DFT results

compound, space group, case, functional, remark, result, measured
M'-GdO4Ta, -, -, "r²SCAN, with HSE06's ε∞", -, static dielectric constant κ 16.0, -
CoIn2 intermetallic, Fddd, (011) surface, RPBE, -, energy of oxygen adsorption with the revised Perdew–Burke–Ernzerhof (RPBE) functional 0.59 eV; ΔE_CO* (RPBE) -1.56 eV; O adsorption energy minus CO adsorption energy (RPBE) 2.15 eV, -
cesium gallium aluminum selenide Cs2GaAlSe4, C2/c, -, "the study of doping limits (r²SCAN, against HSE06's band edges)", -, p-type pinning energy relative to the VBM -0.16 eV; EC − EF at the n-type doping limit 0.27 eV, -
Ca2Ga2LaO8Y, P21/m, -, "a hybrid's calculation of manganese's light (HSE06 ΔSCF on r²SCAN+U's structure, scaled to measurement)", -, Mn²⁺ emission energy 1.89 eV, -
scandium zirconium nitride Sc5Zr2N9, P4/mmm, -, r2SCAN, -, weighted surface energy of the Wulff shape 0.91 J m⁻²; area fraction of the dominant facet family in the Wulff shape 51 %; flatness of the Wulff construction 2.27; elongation of the equilibrium crystal shape 1; equilibrium crystal shape (ECS) sphericity Ψ 0.77; formation energy of a 5 nm nanoparticle -1.719 eV atom⁻¹, -
scandium nickel germanide Sc2NiGe6, Cmmm, "(170) surface, spin-paired calculation", r2SCAN, -, surface energy σ 1.17 J m⁻², -
mercury gallium oxide HgGa2O4, Fd-3m, -, r2SCAN, -, computed band gap 1.13 eV, -
dysprosium oxide Dy2O3, P42/nmc, -, HSE06, 4f levels left out, computed direct band gap 5.02 eV, Dy2O3 (Ia-3): band gap = 4.8 eV
AlGe2Se6, C222, -, r²SCAN+rVV10, -, net spin moment 0.00 μB per atom, -
magnesium molybdenum nitride MgMo3N4, P63mc, -, PBEsol, -, V/N 9.9 A^3/atom, -
(001)-oriented CsF5O16W6 surface, P1, -, r²SCAN+rVV10, -, semilocal ionization energy 9.35 eV; electron affinity at the semilocal level 6.27 eV, -
magnesium cobalt oxide Mg7Co2O9, Cmmm, -, r²SCAN+U, -, E_f -2.65 eV atom⁻¹, -
(111)-oriented AsHf4N4Te surface, P2/m, -, r2SCAN, -, surface energy σ 1.00 J m⁻², -
nickel zinc germanide NiZnGe, P63/mmc, -, r2SCAN, -, V/N 13.5 A^3/atom, -
radium hafnium telluride RaHfTe3, Cmcm, -, HSE06, -, computed direct band gap 0.66 eV; computed fundamental gap including spin–orbit effects 0.00 eV, -
Zr2Pt7Au intermetallic, Amm2, -, PBEsol, -, shear modulus μ 96 GPa; E 254 GPa, -